DFT results

crystal, space group, case, observed, method, remark, result
TaMoZnPt, Pmmm, -, -, DFT (PBEsol), -, volume 15.2 Å³ per atom
YFeB2O6, R-3, -, -, PET-OMat-S (machine-learned potential), not the ground state; without LO-TO splitting, highest zone-center phonon frequency 1192 cm⁻¹
Ti4IrAg, P4/mmm, -, -, PET-OMat-S (machine-learned potential), without LO-TO splitting, highest zone-center phonon frequency 332 cm⁻¹
Pb4P2IBr, P2/m, keeping the Ba4P2IBr lattice, -, DFT (PBEsol), without LO-TO splitting, highest zone-center phonon frequency 174 cm⁻¹
GaAl4Sb5, I-4m2, -, -, TASK, -, mean electron effective mass 0.21 electron masses
SrSO4, I4_1/amd, -, -, DFT (LDA), -, calculated smallest direct gap 5.833 eV
MgSnS3, Pnma, -, -, HISS, -, calculated smallest direct gap 1.719 eV
TiMo2Ru, F-43m, under 9 GPa pressure, -, GW (G0W0@PBEsol), -, mean Fermi velocity 4.180 10⁵ m/s
TiNbN2, Pmma, -, -, MS-B86bl, -, formation energy -1.28 eV per atom
GaB2P3, P3m1, biaxially strained by -1.6% in the (0001) plane, -, PET-MAD-S 1.6 (machine-learned potential), -, volume 13.9 Å³ per atom
BaPtCu, P-6m2, -, -, hybrid DFT (HSE06), -, density of states within about 0.2 eV of the Fermi level 0.287 states/eV per atom; mean Fermi velocity 8.159 10⁵ m/s
LaYTl2S4, P2/m, biaxially strained by +0.8% in the (001) plane, -, DFT (r2SCAN), -, volume 28.1 Å³ per atom
ScInN2, P-3m1, -, -, GW (G0W0@HSE06), -, calculated smallest direct gap 2.353 eV
Co4Rh, I4/m, +1% biaxial strain in the (001) plane, -, DFT (r2SCAN), -, strain normal to the (001) plane -1.309 %
N, C2/c, under 8 GPa pressure, N2 (Pa-3) at ambient pressure: highest zone-centre phonon = 2328 cm⁻¹ (Raman), rVV10, without LO-TO splitting, highest zone-center phonon frequency 2329 cm⁻¹
CdGa4P4Se, R3m, -, -, PET-OMAD-S (machine-learned potential), -, volume 21.4 Å³ per atom